DFT results

PBEsol run on lisitsynite (KBSi2O6), +3% uniaxial strain along [001] finished: average volume per atom = 12.5 Å^3/atom [expt.: unstrained KBSi2O6 (P212121): volume = 12.23 Å³/atom (diffraction)]
r²SCAN run on TiNb2MoN4 (P3m1), -1% biaxial strain in the (11-20) plane finished: average volume per atom = 10.2 Å^3/atom